Calculated properties

Compound	Symmetry	Functional	Average volume per atom [Å³ per atom]	experimental value
TiIr	Pm-3m	SevenNet-0 (machine-learned potential)	15.2	TiIr (P4/mmm): volume 15.21 Å³/atom (diffraction)